Simulation summary

Ta substituting for Mo (site 3 of 3) in WMo3S6Se2 (Cm) (1 in 6) was studied in r2SCAN+D3(BJ), where its calculated widest gap near the Fermi level equals 0.444 eV and its calculated gap between filled and empty levels equals 0.000 eV.
Within DFT-PBEsol, Si substituting for B in w-BN (P63mc) (1 in 18) is found to have a calculated widest gap near the Fermi level of 4.482 eV and a calculated gap between filled and empty levels of 0.000 eV. Experiment gives undoped BN (hexagonal, P63/mmc) a band gap of 5.8 eV (direct).
tetragonal ordered Mg$_{0.6}$Zn$_{0.4}$S (I4/mmm, tetragonal) was studied in DFT-r2SCAN, where its calculated widest gap near the Fermi level equals 1.086 eV and its calculated gap between filled and empty levels equals 1.086 eV.
monoclinic ordered Hf$_{0.25}$Ti$_{0.5}$Zr$_{0.25}$S$_{2}$ (P2/m, monoclinic) was studied in HSEsol, where its calculated widest gap near the Fermi level equals 0.726 eV and its calculated gap between filled and empty levels equals 0.726 eV.
ilmenite-type MnNiO$_{3}$ was studied in HSEsol, where its calculated widest gap near the Fermi level equals 3.115 eV, its calculated gap between filled and empty levels equals 3.115 eV and its largest spin moment on one atom equals 2.568 μB. Experiment gives MnNiO3 (R-3) an ordered moment of 2.2 μB (for Mn, neutron diffraction). Experiment gives MnNiO3 (rhombohedral, R-3) a band gap of 2.2 eV (nanostructure, UV-visible absorption).
Within DFT-r2SCAN, neutral interstitial Li (Li$_{\mathrm{i}}$) in lithium fluoride (cell size N$_{atoms}$ = 54) is found to have a calculated widest gap near the Fermi level of 9.718 eV and a calculated gap between filled and empty levels of 0.000 eV. Experiment gives undoped LiF (Fm-3m) a band gap of 14.2 eV.
Within DFT-r2SCAN, half-Heusler yttrium platinum antimonide is found to have a calculated widest gap near the Fermi level of 0.327 eV and a calculated gap between filled and empty levels of 0.327 eV. When it is measured, the band gap is 0.16 eV (high-temperature resistivity).
Within DFT-PBE, a neutral Cs vacancy (V$_{\mathrm{Cs}}$) (site 1 of 2) in rhombohedral ordered Cs$_{2}$Hf$_{0.5}$Zr$_{0.5}$I$_{6}$ (R$\bar{3}$m, rhombohedral) (cell size N$_{atoms}$ = 36) is found to have a calculated widest gap near the Fermi level of 1.595 eV and a calculated gap between filled and empty levels of 0.000 eV.